Calculated properties

r²SCAN run on LaPtAu2 in C2/c finished: volume = 22 Å³/atom
EAM (force field) run on Ti2Mo5Co in Pmmm finished: volume = 16 Å³/atom
PET-OMAD-S (machine-learned potential) run on Zn2SnPbAs2Sb2 in Ama2 finished: volume = 28 Å³/atom
CHGNet 0.3.0 (machine-learned potential) run on LiTaO3 in Pnma, pressurized to 3 GPa finished: volume = 10 Å³/atom; vs observed: LiTaO3 (R3c) at ambient pressure: volume 10.56 Å³/atom (diffraction)
r²SCAN run on HfZr7C4O in R3m finished: volume = 16 Å³/atom
r²SCAN run on NaLaPb2O6 in P4/mmm finished: volume = 15 Å³/atom
HSE run on SrSiCl6 in Fm-3m finished: volume = 33 Å³/atom
r²SCAN run on BeMnS2 in I-42d finished: volume = 18 Å³/atom
GGA-PBEsol run on GaAl4N2Sb3 in R3m finished: volume = 21 Å³/atom
MACE-MPA-0 (machine-learned potential) run on Sc2NiAl3 in R-3m finished: volume = 17 Å³/atom
PET-OMat-S (machine-learned potential) run on α-CuGaO2, uniaxial strain ∥ [11-20]: +0.75% finished: volume = 11 Å³/atom; vs observed: unstrained CuGaO2 (R-3m): volume 11.32 Å³/atom (diffraction)
rev-vdW-DF2 run on FeS6F2 in P-1, FM spin arrangement finished: volume = 19 Å³/atom
TM run on NbRu5Al4 in P4/mmm finished: volume = 14 Å³/atom
r²SCAN run on CaSrTi2O6 in I-42m, pressurized to 4 GPa finished: volume = 11 Å³/atom
r²SCAN run on Zr4Ag in C2/m finished: volume = 22 Å³/atom
GGA-PBEsol run on Co4Ni in Immm, biaxial ε∥ = +0.8%, (100) plane finished: volume = 10 Å³/atom